Calculated properties

crystal & symmetry & case & functional & remark & result & measured \\
\hline
LuCu2Si2 (lutetium copper silicide) & I4/mmm & in the CaCu2Si2 lattice & GGA-PBEsol & - & intrinsic resistivity at 300 K 11.6 μΩ-cm & - \\
NaN3 (sodium azide) & R-3m & pressurized to 3 GPa & HSE06@PBE & - & calculated direct band gap 5.669 eV & - \\
fcc platinum & - & (001)-plane biaxial strain: -1.2% & DFT-LDA & - & ρλ perpendicular to the c-axis 3.355 10⁻¹⁶ Ω m²; ρ0 × λ (∥ c) 3.484 10⁻¹⁶ Ω m²; strain energy Es 4.154 meV per atom; average in-plane stress (σxx + σyy)/2 (tensile > 0) -3.868 GPa & - \\
NaTlO2 (sodium thallium oxide) & R-3m & (0001)-plane biaxial strain: -1% & PET-MAD-S 1.6 (machine-learned potential) & - & V/N 13.2 Å^3/atom & - \\
LaCuS2 (lanthanum copper sulfide) & R-3m & - & HSE & - & calculated electronic band gap 3.36 eV & - \\
KNa2CuO2 (potassium sodium copper oxide) & I4mm & pressurized to 4 GPa & GGA-PBEsol & - & calculated electronic band gap 1.78 eV & - \\
rock-salt lanthanum monophosphide & Fm-3m & pressurized to 2 GPa & DFT-LDA & doubtful & electronic DOS in a window of about ±0.2 eV centered on the Fermi energy 0.126 states/eV per atom & - \\
Al2BAs3 & I-4m2 & - & RPBE & - & V/N 20.6 Å^3/atom & - \\
ordered Mg0.5Zn0.5Se & R-3m & shear strain of +1.12% between the [11-20] and [0001] directions & HSE06@PBE & - & calculated electronic band gap 1.14 eV & - \\
CaMg2Sb2 (calcium magnesium antimonide) & P-3m1 & - & PET-OMAD-S (machine-learned potential) & - & Hill-averaged shear modulus GH 26.56 GPa; Young's modulus E in the Hill approximation 65.18 GPa; stiffness matrix element C11 78.44 GPa; stiffness matrix element C12 27.06 GPa; stiffness matrix element C13 21.19 GPa; stiffness matrix element C33 65.09 GPa & - \\
intermetallic MoCu & P4/mmm & - & r²SCAN & - & electronic DOS in a window of about ±0.2 eV centered on the Fermi energy 0.676 states/eV per atom; ⟨vF⟩ 5.908 10⁵ m/s; orientationally averaged unscreened plasma frequency 7.631 eV; basal-plane Drude plasma energy ħω_p 8.734 eV; ħω_p,c 4.703 eV; mean ρ0 × λ over crystal directions 6.084 10⁻¹⁶ Ω m² & - \\
hexagonal niobium diboride & - & pressurized to 4 GPa & SevenNet-l3i5 (machine-learned potential) & - & V/N 9.3 Å^3/atom & - \\
intermetallic Li2RhGa & F-43m & - & PET-OMAD-S (machine-learned potential) & - & isotropic aggregate VP 4.811 km s⁻¹; transverse wave speed cT in a polycrystalline solid 2.486 km s⁻¹; Debye temperature from elastic constants 353.3 K & - \\
AlB2-type yttrium diboride & - & - & r²SCAN & without LO-TO splitting & highest optical phonon frequency at Γ 612 cm^-1 & - \\
ordered Mg0.25Zn0.75S & P-43m & - & GGA-PBEsol & - & max. Γ phonon freq. (computed cell) 363.8 cm^-1; E_mix (ref. ZnS and MgS, both F-43m) 11.35 meV per atom & - \\
zinc-blende gallium monophosphide & F-43m & pressurized to 2 GPa & GGA-PBEsol & - & incompressibility 94 GPa & GaP (zincblende, F-43m) at ambient pressure: bulk modulus 91 GPa \\
BaAlSi (barium aluminum silicide) & P-6m2 & - & GGA-PBEsol & - & ρλ perpendicular to the c-axis 16.21 10⁻¹⁶ Ω m²; ρ0 × λ (∥ c) 40.46 10⁻¹⁶ Ω m² & - \\
ordered Sc0.5Al0.5N & P4/mmm & under uniaxial strain of +2.4% in the [110] direction & GGA-PBEsol & - & incompressibility 214 GPa & - \\
alpha-GeTe & R3m & - & r²SCAN & - & me* 0.19 m_e & - \\
hexagonal cesium cadmium tribromide & - & - & GGA-PBEsol & - & unit cell dimension a 7.629 Å; unit cell dimension c 6.711 Å; crystal density 4.763 g/cm3; average nearest-neighbour interatomic distance 2.979 Å & a = 7.681, c = 6.726 Å, density 4.77 g/cm³ (hexagonal) \\
sphalerite zinc monoselenide & - & - & GGA-PBEsol & - & incompressibility 66 GPa & bulk modulus 62.4 GPa \\
ZnSiN2 (zinc silicon nitride) & R3m & (0001)-plane biaxial strain: -4.5% & GGA-PBEsol & - & V/N 9.7 Å^3/atom & - \\
body-centered cubic elemental lithium & - & b.c.c. input cell & WC & - & calculated electronic band gap 0.00 eV & band gap 0 eV (bcc, a metal, no gap) \\
VP2 (vanadium diphosphide) & P6/mmm & - & GGA-PBEsol & - & electronic DOS in a window of about ±0.2 eV centered on the Fermi energy 0.837 states/eV per atom; ⟨vF⟩ 4.963 10⁵ m/s & - \\